Formula & Symmetry & Case & Method & Remark & Result & expt. \\
\hline
monoclinic SnTi$_3$O$_8$ & P2 & ε_[100] = -0.75%, uniaxial & rigid-ion Morse (force field) & - & cell volume per atom 10.7 Å3/atom & - \\
tetragonal Cd$_2$SeTe & P$\bar{4}$m2 & ε_[100] = +2%, uniaxial & Stillinger-Weber (force field) & without LO-TO splitting & highest phonon wavenumber at q = 0 (without LO–TO splitting) 240 cm^-1 & - \\
Ba2MnP2O8 & C2/m & +0.8% biaxial strain in the (001) plane & GGA-PBEsol & doubtful & m$_h$* (harmonic average over directions) 1.847 m0 & - \\
rhombohedral CuAuSO & R3m & - & LDA+U & - & DOS near E$_F$ (about ±0.2 eV) 0.529 states/eV per atom; average v$_F$ 3.018 10⁵ m/s & - \\
cubic NbCrBa$_2$O$_6$ & Fm$\bar{3}$m & - & HSE06 hybrid DFT & not the ground state & largest local spin magnetic moment μ$_{spin}$ 2.802 μB & - \\
trigonal Bi$_2$Ag & P$\bar{3}$m1 & - & vdW-DF2 & - & DOS near E$_F$ (about ±0.2 eV) 0.562 states/eV per atom; average v$_F$ 7.316 10⁵ m/s & - \\
cubic Rb$_3$SbTe$_4$ & I$\bar{4}$3m & - & GGA-PBEsol & - & calculated band-gap energy 0.46 eV & - \\
tetragonal TiCaO$_3$ & - & - & GGA-PBEsol & - & cell volume per atom 11.1 Å3/atom & volume 11.76 Å³/atom (298 K, diffraction) \\
trigonal Mg$_8$S$_5$Se$_2$Te & P3m1 & - & WC & doubtful: it includes the strain energy of another functional's geometry & enthalpy of formation -1.33 eV/atom & - \\
beta-GaSe & P6$_3$/mmc & ε_[0001] = +1%, uniaxial & SevenNet-0+D3(BJ) (machine-learned potential) & - & cell volume per atom 25.0 Å3/atom & unstrained GaSe (P63/mmc): volume 24.13 Å³/atom (diffraction) \\
monoclinic Bi$_2$In$_8$AsP$_3$ & Pm & - & DFT-LDA & - & enthalpy of formation -0.04 eV/atom & - \\
monoclinic RhTeCl & C2/m & - & r2SCAN+rVV10 & - & enthalpy of formation -0.70 eV/atom & - \\
monoclinic TiZrSe$_2$S$_2$ & P2/m & +1.5% equibiaxial strain in (100), other strain components zero & rev-vdW-DF2 & - & DOS near E$_F$ (about ±0.2 eV) 0.116 states/eV per atom; E$_{strain}$ 3.875 meV per atom; mean in-plane normal stress in the tension-positive convention 2.066 GPa & - \\
tetragonal Al$_5$As$_4$Sb & I$\bar{4}$ & - & r2SCAN meta-GGA & - & B$_0$ 71 GPa & - \\
CsScH2P2O8 & P21/c & uniaxial strain ε = +1.5% along [100] & r2SCAN meta-GGA & doubtful & m$_h$* (harmonic average over directions) 3.216 m0 & - \\
monoclinic Pt$_2$MoSe$_6$ & C2/m & - & rev-vdW-DF2 & - & cell volume per atom 21.2 Å3/atom & - \\
monoclinic In$_3$AlBr$_{12}$ & C2 & +2.4% equibiaxial strain in (100), other strain components zero & r2SCAN+D3(BJ) & - & E$_{strain}$ 5.708 meV per atom; mean in-plane normal stress in the tension-positive convention 1.268 GPa & - \\
Na2ZrSO6 & R-3 & - & HSE06 hybrid DFT & - & calculated band-gap energy 4.81 eV & - \\
tetragonal Mn$_2$HfAsP & P4/nmm & - & GGA-PBEsol & - & DOS near E$_F$ (about ±0.4 eV) 0.734 states/eV per atom; spin polarization near E$_F$ -16.99 %; largest local spin magnetic moment μ$_{spin}$ 1.480 μB; total-energy difference E − E(ordered P4/mmm) -8.243 meV per atom & - \\
NbNi6Ge6 & P6/mmm & - & HSE06 hybrid DFT & - & cell volume per atom 12.9 Å3/atom & - \\
monoclinic GeClBr & C2/m & P = 4 GPa & GLLB-SC & - & m$_h$* (harmonic average over directions) 1.058 m0 & - \\
rhombohedral TaLaBa$_2$O$_6$ & R$\bar{3}$ & -1% (11$\bar{2}$0) biaxial strain & GGA-PBEsol & doubtful: the cells may differ in a second way, such as a distortion that only some of them made, so their differences needn't come from the stated change & m$_h$* (harmonic average over directions) 1.427 m0; E$_{strain}$ 1.385 meV per atom; mean in-plane normal stress in the tension-positive convention -1.723 GPa & - \\
double perovskite WMgBa$_2$O$_6$ & - & - & HSE06 hybrid DFT & - & cell volume per atom 13.3 Å3/atom & volume 13.32 Å³/atom (diffraction) \\
L12 Ni3Ge & Pm-3m & on the lattice of Mn3Ge & GGA-PBEsol & - & DOS near E$_F$ (about ±0.2 eV) 0.640 states/eV per atom; average v$_F$ 1.362 10⁵ m/s; G$_{VRH}$ 79.59 GPa; E$_{VRH}$ 205.3 GPa; C$_{11}$ 244.0 GPa; C$_{12}$ 122.0 GPa & unstrained Ni3Ge (L12, Pm-3m): C11 263 GPa, C12 143 GPa \\